## InAlO3 [R3c]
SevenNet-l3i5 (machine-learned potential) results
volume per atom: 10.6 Å^3/atom

## zinc-blende cadmium sulfide [F-43m]
GGA-PBEsol results
volume per atom: 24.7 Å^3/atom
measured: volume 24.81 Å³/atom (diffraction)

## W3MoS8 [Imm2], uniaxial strain ε = -2% along [100]
MACE-MPA-0+D3(BJ) (machine-learned potential) results
volume per atom: 17.8 Å^3/atom

## Mn6O [P-31m], uniaxial strain ε = +0.5% along [0001]
GGA-PBEsol results
volume per atom: 9.8 Å^3/atom

## Eu6Pt13Al4 [Im-3m]
PBE+U results
volume per atom: 20.0 Å^3/atom

## W [Im-3m]
GGA-PBEsol results
volume per atom: 15.7 Å^3/atom
measured: volume 15.85 Å³/atom (diffraction)

## FeSi-type RuSi [P213]
PET-OMAD-S (machine-learned potential) results
volume per atom: 12.9 Å^3/atom

## VWSe4 [P-6m2]
rev-vdW-DF2 results
volume per atom: 20.3 Å^3/atom

## h-scandium nitride [P63/mmc], uniaxial strain ε = -2% along [0001]
PET-MAD-S 1.6 (machine-learned potential) results
volume per atom: 13.2 Å^3/atom
measured: unstrained ScN (Fm-3m): volume 10.94 Å³/atom (diffraction)

## Ge7Si [P3m1]
r²SCAN results
volume per atom: 22.5 Å^3/atom

## GaPO4 (gallium phosphate) [I-4]
r²SCAN results
volume per atom: 15.0 Å^3/atom
measured: GaPO4 (P3121): volume 12.60 Å³/atom (173 K, diffraction)

## Al2Ga2P3As [Pm]
GGA-PBE results
volume per atom: 21.5 Å^3/atom